First-principles data

- diamond-cubic Ge, pressurized to 3 GPa: PBE volume 22.8 Å³/atom; vs experiment: Ge (Fd-3m) at ambient pressure: volume 22.64 Å³/atom (298 K, diffraction)
- Tl2TeI6 (space group Fm-3m, #225): HSE06@PBE calculated smallest direct gap 2.080 eV; vs experiment: Tl2TeI6 (P21/c): optical gap 1.47 eV (optical)
- vacancy-ordered double perovskite Cs2SnCl6, ε_[001] = +1.6%, uniaxial: r2SCAN+D3(BJ) energy relative to the unstrained cell 0.250 meV/atom, uniaxial stress, positive in tension 0.242 GPa
- ordered Mo0.5W0.5PBr (space group P-6m2, #187): LAK density of states within about 0.2 eV of the Fermi level 1.008 states/eV per atom
- MoNbCN (space group P4/mmm): PBE volume 10.7 Å³/atom
- HfGeSi2O8 (space group P3m1, #156): PBEsol energy of formation -2.65 eV/atom
- LaCrGe3 (space group P63/mmc, #194), biaxially strained by +3% in the (11-20) plane: PBE lattice constant a 6.329 Å, lattice constant c 5.931 Å, density 6.751 g/cm³, mean distance to the nearest neighbour 2.654 Å, shortest distance from Ge to its first shell of neighbours 2.539 Å, longest distance from Ge to its first shell of neighbours 2.679 Å; vs experiment: unstrained LaCrGe3 (P63/mmc): a = 6.2, c = 5.766 Å (295 K, diffraction)
- ordered Hf0.75Zr0.25Se2 (space group P-42m, #111): mBJ calculated band gap 1.10 eV
- ordered In0.5Ga0.5S0.375Se0.625 (space group P3m1, #156): PET-OMat-S+D3(BJ) (machine-learned potential) lowest optical phonon at the zone centre (negative if imaginary) 12.12 cm⁻¹
- PdSb2 (space group C2/c, #15): PBEsol energy of formation -0.21 eV/atom
- Li2PtPdZn4 (space group R-3m, #166), uniaxial [11-20] strain of -3%, laterally clamped: MACE-MPA-0 (machine-learned potential) energy relative to the unstrained cell 6.539 meV/atom, uniaxial stress, positive in tension -5.043 GPa
- HgMgS2 (space group P3m1), +1% uniaxial strain along [0001]: PBE0@PBE calculated smallest direct gap 2.346 eV
- La2PN (space group P4/mmm, #123): HSE06 calculated band gap 0.19 eV
- ZrO2 (space group P42/nmc, #137), biaxially strained by -2.4% in the (001) plane: CHGNet 0.3.0 (machine-learned potential) volume 11.4 Å³/atom; vs experiment: unstrained ZrO2 (P42/nmc): volume 11.13 Å³/atom (diffraction)
- Li2SrGeS4 (space group I-42m), +0.8% biaxial strain in the (001) plane: PBE0@PBE calculated smallest direct gap 3.854 eV; vs experiment: unstrained Li2SrGeS4 (tetragonal, I-42m): band gap 3.75 eV
- PtAs2 (space group Pa-3, #205): PET-OMat-S (machine-learned potential) volume 18.6 Å³/atom; vs experiment: volume 17.70 Å³/atom (diffraction)